crystal  space group  method  volume [Å^3/atom]  lab value
monoclinic CuLiO2  P2_1/c  DFT (r2SCAN)  8.9  -
RuAl2  Fddd  DFT (r2SCAN)  13.7  -
monoclinic Ga16In7SbN24  Pm  hybrid DFT (HSE06)  12.7  -
CaIrO3  Pbam  DFT (r2SCAN)  11.6  CaIrO3 (Cmcm): volume = 11.34 Å³/atom (diffraction)
MoTe2  P-62c  r2SCAN+rVV10  26.9  MoTe2 (P63/mmc): volume = 24.96 Å³/atom (diffraction)
Ti10Sn2C9  P-3m1  DFT (r2SCAN)  11.7  -
trigonal ZnMg11Se12  P3m1  r2SCAN+rVV10  20.1  -
TlDyTe2  R-3m  r2SCAN+rVV10  33.9  -
hexagonal AlZnLa3S7  P6_3  r2SCAN+rVV10  22.9  -
orthorhombic CuSc  Pnma  DFT (r2SCAN)  17.6  CuSc (Pm-3m): volume = 17.26 Å³/atom (diffraction)
hexagonal Hf5Ge3  P6_3/mcm  DFT (r2SCAN)  19.0  -
Ba3O2Te  I4/mmm  r2SCAN+rVV10  28.6  -